OFR2 run on tetragonal Ag3Ni [P4/mmm] finished: volume = 15 Å^3/atom
DFT (LDA) run on MgCd4S2Se3 [R3m] finished: volume = 26 Å^3/atom
rVV10 run on Pt2Si2SO5 [Cm] finished: maximum phonon frequency at Γ (simulation cell) = 832.7 cm⁻¹
DFT-PBEsol run on orthorhombic ordered CsNa0.5Li0.5MnTe2 [C222] (remark: not the ground state) finished: Voigt-Reuss-Hill Poisson ratio ν_VRH = 0.256, longitudinal sound speed in the polycrystalline material = 2.738 km/s, transverse sound velocity vt of the polycrystalline aggregate = 1.568 km/s, elastic-constant Debye temperature TD = 162.8 K
DFT (LDA) run on cubic ZnSr4 [Pm-3m], on the lattice of Sr4Ag finished: frequency of the lowest Γ-point optical mode (negative values denote imaginary frequencies) = 37.58 cm⁻¹
DFT (LDA) run on AlGa3P3As [R3m] finished: E_f = -0.4 eV per atom
DFT-HSE06 run on orthorhombic Hf4CN3 [Amm2] finished: near-Fermi-level density of states (DOS, window half-width ≈ 0.2 eV) = 0.534 states/eV per atom
mBEEF run on orthorhombic MoLuN3 [Cmcm], on the lattice of BiMoN3 finished: calculated lowest direct bandgap = 1.062 eV
DFT (LDA) run on SnSi2 [I-4m2], at 2 GPa finished: volume = 24 Å^3/atom
DFT (LDA) run on cubic Re [Pm-3n] finished: near-Fermi-level density of states (DOS, window half-width ≈ 0.2 eV) = 0.982 states/eV per atom
DFT-PBEsol run on MgPb2S2Se [I4/mmm], at 4 GPa finished: volume change = -5.926 %
DFT (LDA) run on Y2ZnAl6 [C2/m] finished: volume = 18 Å^3/atom
MACE-MPA-0 (machine-learned potential) run on monoclinic RhFe5 [C2/m] finished: compression modulus = 188 GPa
PET-OMat-S (machine-learned potential) run on NbCo2 [Fd-3m] finished: volume = 13 Å^3/atom; vs observed: volume 12.95 Å³/atom (diffraction)
PET-OMat-S (machine-learned potential) run on cubic MnCr2Ta [F-43m], -1.2% biaxial strain in the (111) plane finished: volume = 13 Å^3/atom
rVV10 run on rhombohedral Ge2Sc2S2Te3 [R3m] finished: average electron effective mass = 0.80 mₑ
HISS+SOC run on MgCu2SiSe4 [Pmn21], +2.4% uniaxial strain along [010] finished: calculated lowest direct bandgap = 2.536 eV
MACE-MPA-0 (machine-learned potential) run on monoclinic Ga2InBSb4 [Pm] finished: volume = 28 Å^3/atom
DFT-HSE06 run on tetragonal CoSi2 [I4/mcm] finished: volume = 12 Å^3/atom; vs observed: CoSi2 (Fm-3m): volume 12.87 Å³/atom (diffraction)
r2SCANh run on monoclinic ordered Sn0.25Si0.75O2 [P2/m] finished: calculated lowest direct bandgap = 4.885 eV
DFT-HSE06 run on rhombohedral Al2Ga5P3Sb4 [R3m], at 3 GPa finished: calculated lowest direct bandgap = 0.226 eV
DFT (LDA) run on rhombohedral ordered Mg0.5Cd0.5O [R-3m] finished: E_f = -2.1 eV per atom
PET-OMat-S (machine-learned potential) run on In2BP2Sb [P3m1] (remark: doubtful: the cell is unstable against strain in DFT) finished: Voigt–Reuss–Hill shear modulus = 9.34 GPa, Young's modulus (Voigt–Reuss–Hill average) = 26.42 GPa, second-order elastic constant C11 = 48.50 GPa, second-order elastic constant C12 = 43.56 GPa, second-order elastic constant C13 = 58.40 GPa, second-order elastic constant C33 = 120.8 GPa
vdW-DF-C09 run on rhombohedral CsSbS2 [R-3m] finished: calculated lowest direct bandgap = 1.228 eV